LiAlZr2O6 in Pmm2, No. 25 was studied in SevenNet-l3i5 (machine-learned potential), where its min. optical phonon freq. at Γ (imag. as negative) equals -281.0 cm^-1.
ordered Sn0.25Si0.75 in P-4m2, No. 115 was studied in PBEsol, where its min. optical phonon freq. at Γ (imag. as negative) equals 88.91 cm^-1.
Within MACE-MPA-0 (machine-learned potential), NbTa2C3 in P-3m1, No. 164 is found to have a min. optical phonon freq. at Γ (imag. as negative) of 73.92 cm^-1.
Within PBE+D3(BJ), MgCdPI in P3m1, No. 156 (under biaxial strain of -1% in the (0001) plane) is found to have a min. optical phonon freq. at Γ (imag. as negative) of 31.90 cm^-1.
TiMo2N3 in P-3m1 was studied in PET-OMat-S (machine-learned potential), where its min. optical phonon freq. at Γ (imag. as negative) equals 92.66 cm^-1.
Within r2SCAN+D3(BJ)-ATM, carobbiite (KF) (uniaxially strained by -1% along [001]) is found to have a min. optical phonon freq. at Γ (imag. as negative) of 197.0 cm^-1, an average high-frequency dielectric constant of 1.949, a polarization-averaged long-wavelength refractive index of 1.396 and a birefringence (ne − no) of 0.000. In the lab, unstrained KF (B1, Fm-3m) shows a refractive index of 1.361 (at 578 nm). In the lab, unstrained KF (Fm-3m) shows an electronic permittivity of 1.85.
Within r2SCAN+rVV10, AuCu3-type YPt3 is found to have a min. optical phonon freq. at Γ (imag. as negative) of 121.4 cm^-1.
Within PBEsol, ordered Ge0.875Si0.125 in P3m1, No. 156 (under biaxial strain of +3% in the (0001) plane) is found to have a min. optical phonon freq. at Γ (imag. as negative) of 48.33 cm^-1.
GaAlAs2 in P3m1 was studied in PBE, where its min. optical phonon freq. at Γ (imag. as negative) equals 63.15 cm^-1.
rocksalt ZrN (uniaxially strained by -0.75% along [001]) was studied in MACE-MPA-0 (machine-learned potential), where its min. optical phonon freq. at Γ (imag. as negative) equals 411.9 cm^-1.
Within MEAM (force field), MnFeCo2Ni4 in Pmm2 is found to have a min. optical phonon freq. at Γ (imag. as negative) of 139.6 cm^-1.
Within SevenNet-l3i5 (machine-learned potential), YSc4GaN6 in C2, No. 5 is found to have a min. optical phonon freq. at Γ (imag. as negative) of 70.02 cm^-1.